compound & symmetry & system & theory & average volume per atom [A^3/atom] & experimental value \\
\hline
RuCo$_3$GeSi$_3$ & #146 & (0001) biaxial strain, ε = +1.5% & PET-OMat-S (machine-learned potential) & 12.1 & - \\
sodium metasilicate & #36 & - & PBEsol & 12.9 & volume = 12.58 Å³/atom (diffraction) \\
Al$_7$P$_6$As & #160 & - & PET-MAD-S 1.6 (machine-learned potential) & 20.8 & - \\
SnSi$_3$O$_8$ & #160 & - & PBEsol+U & 19.9 & - \\